Simulation summary

Formula	Symmetry	System	experiment	Functional	Remark	Result
In3GaTe2S2	P3m1	+1.5% biaxial strain in the (0001) plane	-	optB88-vdW	-	strain-induced change in total energy 3.080 meV per atom; mean in-plane stress σ∥ (positive = tensile) 1.003 GPa
monoclinic Pb6SeTe5	C2/m	-	-	PBEsol	doubtful	hole effective mass (harmonic mean over directions) 0.127 m0
monoclinic ordered Zr0.25Hf0.75O2	P2/m	cell parameters taken from ZrTi3O8	-	HSE03	-	calculated smallest direct gap 5.630 eV
β-FeB	Pnma	+1.5% uniaxial strain along [010]	FeB (Pnma): a = 5.502, b = 2.948, c = 4.06 Å (300 K, diffraction, on the paper's own axes); unstrained FeB (orthorhombic, Pnma): density 6.73 g/cm³	PBE	-	a-axis lattice constant 5.367 Å; b 2.990 Å; c-axis lattice parameter 3.983 Å; density 6.928 g cm⁻³; average nearest-neighbor distance 1.966 Å; shortest B nearest-neighbour distance 1.807 Å
L12 FePd3	-	under biaxial strain of +1.6% in the (110) plane	unstrained FePd3 (Cu3Au type, Pm-3m): saturation moment per atom 1.06 μB (300 K)	r2SCAN	-	magnetic moment per atom 1.1 μB/atom
cubic silver	Fm-3m	-	bulk modulus 104 GPa (300 K)	PBEsol	-	bulk modulus K 120 GPa
Hf2Si6C7Ge	P3m1	-	-	PBEsol	-	E_f -0.1 eV atom⁻¹
rhombohedral MgZnSiGeO6	R3	under biaxial strain of -3% in the (0001) plane	-	PBE	-	effective mass of electrons 0.35 m0
orthorhombic Nb4CN3	Cmmm	-	-	LAK	-	DOS near EF (about ±0.2 eV) 0.370 states/eV per atom
cubic Eu6Ag23P	Fm-3m	-	-	PBE+U	-	largest atomic spin magnetic moment 6.740 μB
orthorhombic ordered Mg0.75Zn0.25O	Cmmm	-	-	RPBE	-	E_f -2.4 eV atom⁻¹
cuprostibite (dicopper antimonide)	-	[110] axis strained uniaxially by -0.5%	unstrained Cu2Sb (P4/nmm): volume 16.28 Å³/atom (diffraction)	AM05	-	volume 16 Å³/atom
monoclinic SnGe2Si3N8	Pm	[010] axis strained uniaxially by -2%	-	PET-OMat-S (machine-learned potential)	-	volume 12 Å³/atom
rhombohedral Ga5AlN6	R3	[0001] axis strained uniaxially by -1.6%	-	GFN1-xTB (tight binding)	-	volume 13 Å³/atom
PbFCl-type SrFBr	-	[110] axis strained uniaxially by -3%	-	HSE06	-	calculated Eg 6.3 eV
hexagonal ordered Si0.5Ge0.5	P-6m2	under biaxial strain of +1.6% in the (0001) plane	Si0.5Ge0.5 (alloy, amorphous): optical gap 1.43 eV (film, hydrogenated a-Si,Ge:H, about 50 at.% Ge, magnetron sputtered, Tauc plot)	PBE0	-	calculated Eg 1.5 eV
cubic CuGa4	Im-3m	-	-	PBEsol	-	E_f 0.1 eV atom⁻¹
antifluorite lithium telluride	Fm-3m	at p = 0.5 GPa	Li2Te (Fm-3m) at ambient pressure: volume 22.93 Å³/atom (diffraction)	r2SCAN+D3(BJ)	-	volume 22 Å³/atom
rhombohedral ordered CdS0.8Se0.2	R3m	-	-	PBE	-	hole effective mass (harmonic mean over directions) 0.321 m0
willemite-II silicon nitride	-	at p = 16 GPa	-	PBEsol	-	lowest zone-center optical phonon frequency (negative if imaginary) 267.0 cm-1
trigonal GeBiSb3Se7	P3m1	-	-	rev-vdW-DF2	doubtful: the gap is so narrow that the bands may be crossed or inverted	calculated smallest direct gap 0.038 eV
orthorhombic MnFePtNi	Pmmm	under biaxial strain of +1.2% in the (001) plane	-	LDA	-	d_max from Pt to its first coordination shell 2.569 Å; perpendicular strain ε⊥ along the (001) normal -1.165 %
CdMgZn2Se4	P-42m	-	-	PBE	doubtful	mean electronic dielectric constant ε∞ 6.666; directionally averaged long-wavelength refractive index 2.582
trigonal GeSi5C5Sn	P3m1	under biaxial strain of -2.4% in the (0001) plane	-	rev-vdW-DF2	-	DOS near EF (about ±0.4 eV) 0.146 states/eV per atom; strain-induced change in total energy 22.20 meV per atom; mean in-plane stress σ∥ (positive = tensile) -11.86 GPa
orthorhombic ScVSi2	Pmma	at p = 7.5 GPa	-	PBE	-	d_max from V to its first coordination shell 2.575 Å; volumetric change -5.626 %
orthorhombic iron digermanide	Fmmm	at p = 20 GPa	FeGe2 (I4/mcm) at ambient pressure: ordered moment 1 μB (for Fe, 4.2 K, approximate)	PBE	-	DOS near EF (about ±0.4 eV) 0.443 states/eV per atom; largest atomic spin magnetic moment 1.082 μB
MgLaLuO4	I4mm	at 6 GPa	-	HSE06@PBE	-	calculated smallest direct gap 4.822 eV
cubic lithium hydride	Fm-3m	(001) in-plane biaxial strain of +2%, no out-of-plane cell relaxation	-	PBEsol	-	calculated Eg 2.6 eV
monoclinic AgCrTiS4	P2/m	-	-	PET-OMat-S (machine-learned potential)	-	E_f -0.8 eV atom⁻¹
orthorhombic Mg2ZrTiO6	Amm2	-	-	PBE	-	effective mass of electrons 0.53 m0
BeTe	F-43m	-	smallest direct gap 4.1 eV (zinc blende, 300 K, optical reflection)	GW (G₀W₀@PBE)	-	calculated smallest direct gap 4.643 eV
monoclinic RbLuAg8Sb4	C2/m	-	-	PBEsol	doubtful: it includes the strain energy of another functional's geometry	E_f -0.1 eV atom⁻¹